{"formula": "Pb3O4", "sg": "P42/mbc", "experimental value": "band gap = 2.1 eV (powder, optical)", "xc": "G0W0 from r²SCAN", "theoretical band gap by G0W0 [eV]": 2.51}
{"formula": "Ba4Ru6O19", "sg": "I23", "case": "neutral O vacancy, O-rich", "xc": "DFT (r2SCAN)", "formation energy [eV]": 0.70}
{"formula": "Ge4 Ni3 Pd1(012)", "sg": "P2_1/m, no. 11", "xc": "DFT (r2SCAN)", "remark": "on (012), O next to Ge, H to Ni and Pd", "energy of H2O's fragments side by side in r2SCAN [eV]": -0.37}
{"formula": "I1 S1 Sr1", "sg": "C2/m, no. 12", "xc": "r²SCAN+rVV10", "bulk modulus [GPa]": 18}
{"formula": "Al1 Cd1 Sb1 Se1(01-18)", "sg": "R3m, no. 160", "xc": "r²SCAN+rVV10", "surface energy [J/m2]": 0.64}
{"formula": "Ca6 Mn1 O8", "sg": "Fm-3m, no. 225", "xc": "DFT (r2SCAN)", "bulk modulus [GPa]": 117}
{"formula": "orthorhombic In2Mo3O12", "xc": "DFT (r2SCAN)", "net magnetic moment [μB/atom]": 0.00}
{"formula": "antiperovskite La3PbC(110)", "xc": "r²SCAN+rVV10", "remark": "perhaps lowered by a distortion", "surface energy [J/m2]": 0.99}
{"formula": "Ba3 O7 Ru2", "sg": "I4/mmm, no. 139", "xc": "DFT (r2SCAN)", "volume [Å³/atom]": 14.4}
{"formula": "FeTiSbO6", "sg": "P42nm", "xc": "hybrid DFT (HSE06)", "volume [Å³/atom]": 10.8}
{"formula": "Ba1 Cu7 Ga6", "sg": "Ibam, no. 72", "xc": "DFT (r2SCAN)", "bulk modulus [GPa]": 106}
{"formula": "In1 S6 Sc3(001)", "sg": "I4_1/amd, no. 141", "xc": "DFT (r2SCAN)", "surface energy [J/m2]": 0.39}